Calculated properties

NbPt6Ga (P4/mmm) was studied in MACE-MPA-0 (machine-learned potential) (remark: without LO-TO splitting), where its maximum zone-center phonon frequency (no LO-TO splitting) equals 199 cm-1.
Within DFT-PBEsol, TiS (P-6m2) (remark: without LO-TO splitting) is found to have a maximum zone-center phonon frequency (no LO-TO splitting) of 388 cm-1.
CuScGeS4 (I-4) was studied in DFT-PBEsol, where its hole effective mass mh* harmonically averaged over directions equals 2.276 m_0, its isotropic shear modulus μ (Hill approximation) equals 10.49 GPa, its VRH-averaged elastic modulus E equals 28.83 GPa, its elastic stiffness constant C11 equals 49.97 GPa and its elastic stiffness constant C12 equals 23.83 GPa.
tetragonal ordered ScNbSn0.75Ge0.25 (No. 107) was studied in DFT-r2SCAN, where its volume per atom equals 21 Å³ per atom.
Within DFT-PBEsol, monoclinic PdSeO4 (No. 15) is found to have a volume per atom of 16 Å³ per atom.
Within WC, trigonal Al3Ni2Co (No. 164) (remark: doubtful: it includes the strain energy of another functional's geometry) is found to have an E_f of -0.6 eV per atom.
defect zincblende Si3P4 was studied in MACE-MPA-0+D3(BJ) (machine-learned potential), where its bulk elastic modulus equals 92 GPa.
tetragonal MgCaRb2Sb2 (No. 115) was studied in SOGGA, where its bulk elastic modulus equals 21 GPa.
Within DFT-PBEsol, MgCdZn2Se2S2 (C2) (-0.75% biaxial strain in the (001) plane) is found to have a lowest zone-center optical phonon frequency (negative if imaginary) of 62.70 cm-1.
Within LAK, orthorhombic PtIr3Mo4 (No. 42) (remark: doubtful: it includes the strain energy of another functional's geometry) is found to have an E_f of -0.3 eV per atom.
Within SCAN, tetragonal AuLa5S8 (No. 82) is found to have a hole effective mass mh* harmonically averaged over directions of 0.965 m_0.
Within MACE-MPA-0 (machine-learned potential), orthorhombic ordered Sr2Sb0.75As0.25 (No. 38) is found to have a bulk elastic modulus of 28 GPa.
Within DFT-PBEsol, tetragonal AgAu4 (No. 139) is found to have an E_f of 0.0 eV per atom.
orthorhombic Fe5Si (No. 65) was studied in DFT-HSE06, where its magnetic moment per atom equals 2.4 μB per atom.
Within SevenNet-0+D3(BJ) (machine-learned potential), tetragonal PbO2 (No. 87) (remark: without LO-TO splitting) is found to have a maximum zone-center phonon frequency (no LO-TO splitting) of 572 cm-1. When PbO2 (P42/mnm) is measured, the highest zone-centre phonon is 653 cm⁻¹ (Raman).
β-SrCN2 was studied in rev-vdW-DF2, where its average electron effective mass equals 0.59 m_0.
Within MACE-MPA-0 (machine-learned potential), monoclinic ZnLiRbO2 (No. 12) is found to have an E_f of -1.6 eV per atom.
In2Al3GaAs4P2 (Cm) (at 4 GPa) was studied in DFT-r2SCAN, where its volume per atom equals 23 Å³ per atom.
rhombohedral ZnRh3Sr2 (No. 166) was studied in rev-vdW-DF2, where its D(E) averaged from about 0.4 eV below to about 0.4 eV above EF equals 0.911 states/eV per atom.
tetragonal Tl2In (No. 139) was studied in DFT-HSE06, where its E_f equals 0.0 eV per atom.
tetragonal IrTi was studied in DFT-PBEsol, where its D(E) averaged from about 0.2 eV below to about 0.2 eV above EF equals 0.979 states/eV per atom, its avg. Fermi velocity vF equals 4.312 10⁵ m/s and its structural energy difference relative to the Cmmm form equals 18.63 meV atom⁻¹.
tetragonal ordered Mg0.25Hg0.25Zn0.5Se (No. 115) (-3% biaxial strain parallel to (001)) was studied in r2SCAN50 (remark: doubtful: differences from other cells or methods may come from unequal k-meshes, smearings or other settings), where its calculated electronic band gap equals 4.0 eV.
TiNi3Pt (Cm) was studied in EAM (force field), where its isotropic shear modulus μ (Hill approximation) equals 47.34 GPa, its VRH-averaged elastic modulus E equals 129.6 GPa, its highest phonon frequency at q = 0 for the cell used in the calculation equals 308.8 cm-1, its enthalpy of mixing ΔH_mix from the I4/m end members TiNi4 and TiPt4 equals -72.63 meV atom⁻¹, its ν (Hill average) equals 0.369 and its longitudinal sound velocity vl (polycrystalline) equals 4.545 km/s.
Ba2YAuO6 (Fm-3m) was studied in PET-MAD-S 1.6+D3(BJ) (machine-learned potential), where its isotropic shear modulus μ (Hill approximation) equals 76.55 GPa, its VRH-averaged elastic modulus E equals 193.2 GPa, its elastic stiffness constant C11 equals 292.8 GPa, its elastic stiffness constant C12 equals 56.62 GPa, its elastic stiffness constant C44 equals 56.87 GPa and its ν (Hill average) equals 0.262.
Within MACE-MPA-0 (machine-learned potential), trigonal CuAu2Pt3 (No. 164) is found to have a bulk elastic modulus of 201 GPa.
Zn4AsPN6 (Cm) (+1% biaxial strain in the (010) plane) was studied in DFT-PBEsol, where its lowest zone-center optical phonon frequency (negative if imaginary) equals 122.8 cm-1, its average high-frequency dielectric constant equals 5.949 and its static refractive index n(0) averaged over directions equals 2.439.
Pt2Al3 (I4/mmm) was studied in DFT (LDA), where its calculated electronic band gap equals 0.0 eV.
Within DFT-r2SCAN, cubic CrNb3C4 (No. 221) (-1% biaxial strain parallel to (001)) is found to have a magnetic moment per atom of 0.3 μB per atom.
Within DSH, RbKAuAs (P21/m) (-2.25% biaxial strain in the (010) plane, other dimensions held) is found to have a calculated smallest valence-to-conduction band gap at the same k-point of 2.015 eV.
BaZn2PtAu (I4mm) was studied in DFT-HSE06 (remark: without LO-TO splitting), where its maximum zone-center phonon frequency (no LO-TO splitting) equals 171 cm-1.
Within DFT-PBEsol, tetragonal BeCd4S5 (No. 119) is found to have a θD from elastic constants of 256.6 K.
Within DFT-PBEsol, tetragonal RhW4 (No. 87) is found to have a bulk elastic modulus of 308 GPa.